Computed values

Calculations on ZrNiGe<sub>2</sub> in Pmn2<sub>1</sub>, orthorhombic (+1% biaxial strain in the (010) plane) with PBEsol yield a mean atomic volume of 15.9 Å³/atom.

Calculations on orthorhombic tridymite (SiO2) in C2221 (-0.8% biaxial strain in the (100) plane) with PET-OMat-S (machine-learned potential) yield a mean atomic volume of 15.3 Å³/atom. Measurements on unstrained SiO2 (C2221) find a volume of 15.08 Å³/atom (diffraction).

Calculations on In4P2AsSb in P-4m2 with MACE-MPA-0 (machine-learned potential) yield a mean atomic volume of 29.6 Å³/atom.

Calculations on Ta<sub>5</sub>NbP<sub>6</sub> in P-6, hexagonal with BLYP yield a mean atomic volume of 19.2 Å³/atom.

With PBEsol, we obtain for anti-Ruddlesden-Popper Ca4Sb2O in I4/mmm a mean atomic volume of 24.8 Å³/atom. When it is measured, the volume is 25.53 Å³/atom (diffraction).

Calculations on Mn<sub>2</sub>PtGa in Pmmm, orthorhombic with MACE-MPA-0 (machine-learned potential) yield a mean atomic volume of 14.3 Å³/atom.

Calculations on Co<sub>3</sub>Ni<sub>2</sub>Si<sub>10</sub> in R-3m, rhombohedral (-1.5% biaxial strain in the (11-20) plane) with PET-OMat-S (machine-learned potential) yield a mean atomic volume of 12.7 Å³/atom.

Calculations on B2 MnPd in Pm-3m, cubic (+1.5% biaxial strain in the (001) plane) with PBEsol yield a mean atomic volume of 14.1 Å³/atom. Experiment gives unstrained MnPd (Pm-3m) a volume of 15.63 Å³/atom (diffraction).